First-principles data

Compound  Space group  System  Theory  Remark  Result  experiment
CsKAgAuCl6  F-43m  -  optB88-vdW  doubtful: it includes the strain energy of another functional's geometry  E$_{form}$ -1.34 eV/atom  -
Pt2GeSi  Pmma  +1% biaxial strain in the (001) plane  r²SCAN  -  maximum first-shell Ge–neighbour separation r$_{max}$ 2.613 Å; out-of-plane strain ε$_{⊥}$ for the (001) orientation -0.584 %  -
Mg2GeSiN4  Pc  +3.6% uniaxial strain along [100]  GGA-PBEsol  -  average volume per atom 11.4 Å^3/atom  -
15R-ZnS  R3m  +2.25% shear strain between [1-100] and [0001]  GGA-PBEsol  -  electron effective mass 0.17 m_0  unstrained ZnS (phase not stated): electron mass = 0.28 m_e (300 K)
GaB5N3P3  P-6m2  -  rev-vdW-DF2  -  lattice constant a 3.033 Å; unit cell dimension c 19.93 Å; crystallographic density D$_{x}$ 2.705 g/cm3; avg. NN distance r$_{NN}$ 1.752 Å  -
yttrium niobium oxide (YNbO$_{4}$)  P$\bar{4}$m2  -  GGA-PBE  doubtful: it includes the strain energy of another functional's geometry  E$_{form}$ -2.93 eV/atom  -
zinc-blende BP  F-43m  +3% uniaxial strain along [111]  GW (G0W0@PBE)  -  calculated direct gap E$_{g}$,dir 3.767 eV  BP (F-43m): smallest direct gap = 4.25 eV (film, photo- and electroreflectance)
ordered PbHf$_{0.5}$Zr$_{0.5}$O$_{3}$  P4/mmm  -  HSE06@PBE  -  calculated direct gap E$_{g}$,dir 3.511 eV  -